Simulation summary

According to AM05, InPd5 [P-62m] has a cell volume per atom of 15.3 A^3/atom.

At the vdW-DF3-opt2 level, OsOI2 [Immm] shows a cell volume per atom of 24.5 A^3/atom.

At the vdW-DF-cx level, ZnMg4S3Se2 [R3m] shows a cell volume per atom of 24.1 A^3/atom.

Experiment gives unstrained SnCuNi2 (Fm-3m) a volume of 13.05 Å³/atom (diffraction). According to SCAN+rVV10, SnCuNi2 [I4/mmm] (-1% biaxial strain parallel to (001)) has a cell volume per atom of 12.6 A^3/atom.

At the DFT-PBEsol level, AlMgZr8 [P4/m] shows a cell volume per atom of 21.5 A^3/atom.

According to vdW-DF-cx, AlCuPdRh [F-43m] (+3% biaxial strain parallel to (111)) has a cell volume per atom of 13.7 A^3/atom.

At the PET-OMat-S (machine-learned potential) level, AlGa2N3 [P31m] shows a cell volume per atom of 11.4 A^3/atom.

At the DFT-PBEsol level, NaCs2At3 [P-3m1] shows a cell volume per atom of 50.4 A^3/atom.

At the DFT-r2SCAN level, NbLiNa2S4 [P-42m] shows a cell volume per atom of 36.1 A^3/atom.

Measurements on SrAl2O4 (P21) find a volume of 13.71 Å³/atom (diffraction). According to GAM, SrAl2O4 [P21] has a cell volume per atom of 14.2 A^3/atom.

In experiments on unstrained CdO (Fm-3m), the volume is 12.94 Å³/atom (diffraction). At the SCAN level, B1 CdO (-1.2% biaxial strain parallel to (001)) shows a cell volume per atom of 12.8 A^3/atom.

According to DFT (LDA), WTeSe4 [P2/m] has a cell volume per atom of 23.5 A^3/atom.

According to MACE-MPA-0 (machine-learned potential), MgLaNO [Pmc21] has a cell volume per atom of 16.7 A^3/atom.

At the optB86b-vdW level, Sn2Pb3SeTe4 [I4mm] (at 3 GPa) shows a cell volume per atom of 30.6 A^3/atom.

According to DFT-HSE06, Si3Ge2Sn [I-4m2] (-3.6% uniaxial deformation along [001]) has a cell volume per atom of 22.7 A^3/atom.

At the DFT-r2SCAN level, Sn2BaO3 [C2/c] shows a cell volume per atom of 20.9 A^3/atom.